First-principles data

| compound | space group | case | method | remark | result | measured |
|---|---|---|---|---|---|---|
| HfN | P63/mmc | initial structure: NiAs type | DFT-PBE | - | calculated density 13.10 g/cm3; average nearest-neighbor distance ⟨dNN⟩ 2.307 Å; a-axis lattice constant 3.154 Å; unit-cell parameter c 5.664 Å; smallest separation between any hafnium atom and another atom 2.307 Å | HfN (cubic, Fm-3m): density 13.84 g/cm³ (theoretical) |
| FeCoPtNi | Pmmm | - | rev-vdW-DF2 | doubtful: it includes the strain energy of another functional's geometry | E_form -0.13 eV per atom | - |
| CsAlCrO4 | Imm2 | - | PBE+U | - | volume per atom 18.5 A^3/atom | - |
| CaPbF4 | P4/nmm | - | PBE+D3(BJ) | - | volume per atom 15.9 A^3/atom | - |
| cobalt pentlandite (Co9S8) | - | under uniaxial strain of -1% in the [001] direction | PET-OMat-S (machine-learned potential) | - | volume per atom 13.9 A^3/atom | unstrained Co9S8 (Fm-3m): volume 14.39 Å³/atom (diffraction) |
| Cu2FeSnS4 | Fmm2 | ε_biax = +3% in the (001) plane, all other strains zero | DFT-PBE | - | highest spin moment of any atom 3.193 μ_B; average in-plane normal stress (+ tensile, − compressive) 3.972 GPa | - |
| RbPbI2Br | Pmmm | pressure: 2 GPa | DFT (LDA) | - | a-axis lattice constant 4.130 Å; length of lattice vector b 5.556 Å; unit-cell parameter c 8.115 Å; calculated density 5.586 g/cm3; average nearest-neighbor distance ⟨dNN⟩ 3.131 Å; minimum first-shell distance around Rb 3.867 Å | - |
| Hf5As5O2 | C2/m | - | WC | - | computed energy gap 0.00 eV | - |
| TiSn2S4Se2 | P3m1 | - | rev-vdW-DF2 | - | volume per atom 22.8 A^3/atom | - |
| MoNiCu | P3m1 | - | DFT-PBE | - | E_form 0.20 eV per atom | - |
| LuNi2B2C | I4/mmm | (110) in-plane biaxial strain of +2.4% | DFT-PBEsol | - | a-axis lattice constant 3.453 Å; unit-cell parameter c 10.72 Å; calculated density 8.475 g/cm3; average nearest-neighbor distance ⟨dNN⟩ 1.849 Å; minimum first-shell distance around C 1.507 Å; longest C–X distance (X = first-shell neighbor) 1.507 Å | unstrained LuNi2B2C (I4/mmm): a = 3.464, c = 10.631 Å (diffraction) |
| Au4In7Bi | Amm2 | (100) in-plane biaxial strain of +0.8% | RPBE | doubtful | energy relative to the unstrained structure 0.847 meV per atom | - |
| AuCu3In2 | P-6m2 | - | DFT-r2SCAN | - | DOS within ~0.2 eV of EF 0.198 states/eV per atom | - |
| MoV4N5 | R-3m | pressure: 8 GPa | DFT-r2SCAN | - | DOS within ~0.2 eV of EF 0.788 states/eV per atom | - |
| HfMoCo2Si2 | Pmc21 | (001) in-plane biaxial strain of +0.75% | PET-MAD-S 1.6 (machine-learned potential) | - | energy relative to the unstrained structure 1.652 meV per atom; average in-plane normal stress (+ tensile, − compressive) 2.652 GPa | - |
| Sr2ZrFeO6 | Fm-3m | - | SevenNet-l3i5 (machine-learned potential) | - | volume per atom 13.3 A^3/atom | - |
| Ca2SiN2Cl2 | C2/m | at 2 GPa | DFT-PBEsol | - | volume per atom 18.5 A^3/atom | - |
| ordered GaSe0.5S0.5 | - | free-standing 2D crystal | DFT-PBE | - | lowest q = 0 optical phonon frequency ν_opt (minus sign if imaginary) 63.62 cm-1 | - |
| α-Ga2O3 | - | - | DFT-PBEsol | - | calculated density 6.394 g/cm3; average nearest-neighbor distance ⟨dNN⟩ 1.932 Å; a-axis lattice constant 5.006 Å; unit-cell parameter c 13.46 Å; mean distance d_avg of the 4 nearest atoms from the O site 2.006 Å | density 6.44 g/cm³ (α, X-ray density), a = 4.982, c = 13.433 Å (powder) |
| Li3Cl2F | I4/mmm | - | SevenNet-0+D3(BJ) (machine-learned potential) | - | elastic stiffness c44 26.02 GPa; νH 0.210; isotropic aggregate VP 5.466 km/s; polycrystalline transverse sound velocity 3.312 km/s; θD from the mean sound velocity 453.5 K | - |
| TaVCo4 | F-43m | - | DFT-PBEsol | doubtful | total magnetic moment per atom 0.15 μB per atom | - |
| CaF2-type CoSi2 | - | - | CHGNet 0.3.0 (machine-learned potential) | - | isotropic shear modulus μ (Hill approximation) 25.64 GPa; modulus of elasticity (Hill average) 73.07 GPa; elastic stiffness c11 196.1 GPa; elastic stiffness c12 145.8 GPa; elastic stiffness c44 25.94 GPa; νH 0.425 | Young's modulus 160 GPa, C11 225 GPa (single crystal, 298 K, ultrasonic), C12 138 GPa (single crystal, 298 K, ultrasonic), C44 84 GPa (single crystal, 298 K, ultrasonic) |
| NaCuSe | P4/nmm | under uniaxial strain of +2.4% in the [110] direction | RPBE | without LO-TO splitting | highest-frequency Γ mode without LO–TO splitting 188 cm-1 | - |
| CdHgSSe | P3m1 | - | DFT-PBE | doubtful | isotropic shear modulus μ (Hill approximation) 14.15 GPa; modulus of elasticity (Hill average) 38.60 GPa; elastic stiffness c11 66.84 GPa; elastic stiffness c12 41.23 GPa; elastic stiffness c13 32.65 GPa; elastic stiffness c33 78.20 GPa | - |
| simple cubic Bi | Pm-3m | - | PBEsol+D3(BJ) | - | volume per atom 32.1 A^3/atom | Bi (R-3m): volume 35.39 Å³/atom (diffraction) |
| corundum-type In2O3 | - | - | DFT-HSE06 | - | computed smallest valence-to-conduction band gap at the same k-point 2.764 eV | In2O3 (cubic, Ia-3): band gap 2.8 eV |
| RuAs4 | P21/c | (100) in-plane biaxial strain of -1% | DFT-PBE | - | volume per atom 19.1 A^3/atom | - |
| ordered Ga0.5Al0.5As0.5Sb0.5 | P3m1 | - | SevenNet-0 (machine-learned potential) | - | E_form -0.27 eV per atom | - |
| Ba2CaOsO6 | Fm-3m | - | rev-vdW-DF2 | - | computed energy gap 0.00 eV | - |
| ordered ZrS1.5Se0.5 | P3m1 | - | DFT (LDA) | - | volume per atom 21.8 A^3/atom | - |
| ordered In0.5Ga0.5Sb | Cm | Cm atomic arrangement with 54% mixed pairs | DFT (LDA) | doubtful: it includes the strain energy of another functional's geometry | ΔE relative to the Cm ordered structure (58% unlike pairs) 5.343 meV per atom | - |
| CdTeMoO6 | P-421m | (001) in-plane biaxial strain of +1.2% | HSE06@PBE | - | computed energy gap 4.60 eV | unstrained CdTeMoO6 (tetragonal, P-421m): band gap 3.59 eV |